Calculated properties

## Hf₃Te₂ in No. 139
HSE06+D3(BJ) results
remark: without LO-TO splitting
highest phonon wavenumber at q = 0 (without LO–TO splitting): 180 1/cm

## CoMo in No. 51
PBEsol results
remark: without LO-TO splitting
highest phonon wavenumber at q = 0 (without LO–TO splitting): 264 1/cm

## Ag₂Lu₂Sr₃O₅Se₂ in No. 139, in the unit cell of Sr₃Sc₂Ag₂O₅Se₂
r²SCAN results
remark: without LO-TO splitting
highest phonon wavenumber at q = 0 (without LO–TO splitting): 741 1/cm

## Al2GeTe in I-42d, +2.25% shear strain between [100] and [001]
PBEsol results
remark: without LO-TO splitting
highest phonon wavenumber at q = 0 (without LO–TO splitting): 381 1/cm

## PdIrBaO₆ in No. 149, biaxial ε∥ = -2.4%, (0001) plane
MACE-MPA-0 (machine-learned potential) results
remark: without LO-TO splitting
highest phonon wavenumber at q = 0 (without LO–TO splitting): 624 1/cm

## Ga₂PtRh₃ in No. 10, +3% equibiaxial strain in (001), other strain components zero
r²SCAN results
remark: without LO-TO splitting
highest phonon wavenumber at q = 0 (without LO–TO splitting): 220 1/cm

## CdSe in R3m
PET-MAD-S 1.6 (machine-learned potential) results
remark: without LO-TO splitting
highest phonon wavenumber at q = 0 (without LO–TO splitting): 200 1/cm

## β-V₂O₅
HSE06+D3(BJ) results
remark: without LO-TO splitting
highest phonon wavenumber at q = 0 (without LO–TO splitting): 1160 1/cm
experimental value: highest zone-centre phonon 1017 cm⁻¹ (powder, Raman spectroscopy)